Calculated properties

Task: estimate the PET-MAD-S 1.6+D3(BJ) (machine-learned potential) result for Ruddlesden-Popper Sr2TiO4 (I4/mmm) (-1.5% biaxial strain in the (100) plane) (remark: without LO-TO splitting).
Answer: highest phonon wavenumber at q = 0 (without LO–TO splitting) 596 cm^-1
In the lab, unstrained Sr2TiO4 (I4/mmm) shows a highest zone-centre phonon of 578 cm⁻¹ (powder, Raman).

Q: What does PBE+D3 give for ZnGeN2 (R3m) (remark: without LO-TO splitting)?
A: The highest phonon wavenumber at q = 0 (without LO–TO splitting) is 734 cm^-1.
As measured, ZnGeN2 (Pna21) has a highest zone-centre phonon of 785.9 cm⁻¹ (single crystal, polarized micro-Raman).

Task: estimate the MACE-MPA-0 (machine-learned potential) result for orthorhombic SiGe7 (Pmm2, no. 25) (remark: without LO-TO splitting).
Answer: highest phonon wavenumber at q = 0 (without LO–TO splitting) 346 cm^-1

Task: estimate the PBE+D3(BJ) result for monoclinic HfPtS4 (P2/m, no. 10) (+1.5% biaxial strain in the (100) plane, other dimensions held) (remark: without LO-TO splitting).
Answer: highest phonon wavenumber at q = 0 (without LO–TO splitting) 338 cm^-1

Task: estimate the SevenNet-0 (machine-learned potential) result for cubic CeOSe (F-43m, no. 216) (remark: without LO-TO splitting).
Answer: highest phonon wavenumber at q = 0 (without LO–TO splitting) 211 cm^-1

Q: What does PET-OMat-S (machine-learned potential) give for monoclinic Ni4GeSi3 (Pm, no. 6) (remark: without LO-TO splitting)?
A: The highest phonon wavenumber at q = 0 (without LO–TO splitting) is 391 cm^-1.

Q: What does LDA give for tetragonal tin dioxide (I4_1/amd, no. 141) (on the lattice of TiO2) (remark: without LO-TO splitting)?
A: The highest phonon wavenumber at q = 0 (without LO–TO splitting) is 1023 cm^-1.
In experiments on unstrained SnO2 (rutile, P42/mnm), the highest zone-centre phonon is 776 cm⁻¹ (B2g Raman).

Q: What does rigid-ion Morse (force field) give for MgSiO3 (Cm) (remark: doubtful: it relaxed to a cell whose proportions differ from the given one's by over 8%; without LO-TO splitting)?
A: The highest phonon wavenumber at q = 0 (without LO–TO splitting) is 964 cm^-1.
Measurements on MgSiO3 (R-3) find a highest zone-centre phonon of 802 cm⁻¹ (powder, 293 K, Raman spectroscopy).

Task: estimate the PBE result for tetragonal ZrHfO4 (I-4m2, no. 119) (on the lattice of ZrTiO4) (remark: without LO-TO splitting).
Answer: highest phonon wavenumber at q = 0 (without LO–TO splitting) 720 cm^-1

Task: estimate the r2SCAN result for trigonal diniobium nitride (P-3m1, no. 164) (remark: without LO-TO splitting).
Answer: highest phonon wavenumber at q = 0 (without LO–TO splitting) 526 cm^-1

Task: estimate the SevenNet-l3i5 (machine-learned potential) result for trigonal LaYV2O6 (P-3m1, no. 164) (remark: without LO-TO splitting).
Answer: highest phonon wavenumber at q = 0 (without LO–TO splitting) 610 cm^-1

Task: estimate the PBE result for KScNb2O6 (P4/mmm) (remark: without LO-TO splitting).
Answer: highest phonon wavenumber at q = 0 (without LO–TO splitting) 757 cm^-1

Task: estimate the SevenNet-l3i5 (machine-learned potential) result for trigonal LaTiAsO6 (P312, no. 149) (remark: without LO-TO splitting).
Answer: highest phonon wavenumber at q = 0 (without LO–TO splitting) 662 cm^-1

Q: What does PET-OMat-S+D3(BJ) (machine-learned potential) give for rhombohedral In2SeS (R3m, no. 160) (+1.5% uniaxial strain along [0001]) (remark: without LO-TO splitting)?
A: The highest phonon wavenumber at q = 0 (without LO–TO splitting) is 263 cm^-1.

Task: estimate the PET-OMat-S (machine-learned potential) result for orthorhombic CaCoF4 (Cmmm, no. 65) (remark: without LO-TO splitting).
Answer: highest phonon wavenumber at q = 0 (without LO–TO splitting) 455 cm^-1

Q: What does PBEsol give for CdSe (P63mc) (on the lattice of CdS) (remark: without LO-TO splitting)?
A: The highest phonon wavenumber at q = 0 (without LO–TO splitting) is 230 cm^-1.

Q: What does PET-OMat-S+D3(BJ) (machine-learned potential) give for rhombohedral ZnZrI6 (R3, no. 146) (remark: without LO-TO splitting)?
A: The highest phonon wavenumber at q = 0 (without LO–TO splitting) is 191 cm^-1.

Task: estimate the MACE-MPA-0 (machine-learned potential) result for orthorhombic nickel monosilicide (Pmmn, no. 59) (at 8 GPa) (remark: doubtful: it relaxed to a cell whose proportions differ from the given one's by over 8%; without LO-TO splitting).
Answer: highest phonon wavenumber at q = 0 (without LO–TO splitting) 368 cm^-1
Experiment gives NiSi (Pnma) a highest zone-centre phonon of 398 cm⁻¹ (film, Raman scattering at room temperature).

Task: estimate the PET-OMat-S (machine-learned potential) result for K4ZnP2 (R-3m) (remark: without LO-TO splitting).
Answer: highest phonon wavenumber at q = 0 (without LO–TO splitting) 399 cm^-1
Experimentally, it has a highest zone-centre phonon of 415 cm⁻¹ (powder, far-infrared absorption).

Task: estimate the PET-OMat-S (machine-learned potential) result for tetragonal CuGeP2 (I-42d, no. 122) (remark: without LO-TO splitting).
Answer: highest phonon wavenumber at q = 0 (without LO–TO splitting) 344 cm^-1

Task: estimate the SevenNet-l3i5 (machine-learned potential) result for wurtzite gallium antimonide (P6_3mc, no. 186) (+2.4% uniaxial strain along [11-20]) (remark: without LO-TO splitting).
Answer: highest phonon wavenumber at q = 0 (without LO–TO splitting) 175 cm^-1
As measured, unstrained GaSb (zinc blende, F-43m) has a highest zone-centre phonon of 225.6 cm⁻¹ (Raman scattering).

Q: What does PET-OMat-S (machine-learned potential) give for orthorhombic Fe2PtPdNi4 (Amm2, no. 38) (remark: without LO-TO splitting)?
A: The highest phonon wavenumber at q = 0 (without LO–TO splitting) is 256 cm^-1.

Task: estimate the PBE result for tetragonal zirconium titanate (I-4m2, no. 119) (+2% biaxial strain in the (001) plane) (remark: without LO-TO splitting).
Answer: highest phonon wavenumber at q = 0 (without LO–TO splitting) 592 cm^-1
In experiments on unstrained ZrTiO4 (zirconium titanate, Zr/Ti disordered, Pbcn), the highest zone-centre phonon is 790 cm⁻¹ (powder, Raman spectroscopy).

Q: What does SevenNet-0 (machine-learned potential) give for tetragonal SrCaTa2O6 (P4/mmm, no. 123) (remark: without LO-TO splitting)?
A: The highest phonon wavenumber at q = 0 (without LO–TO splitting) is 657 cm^-1.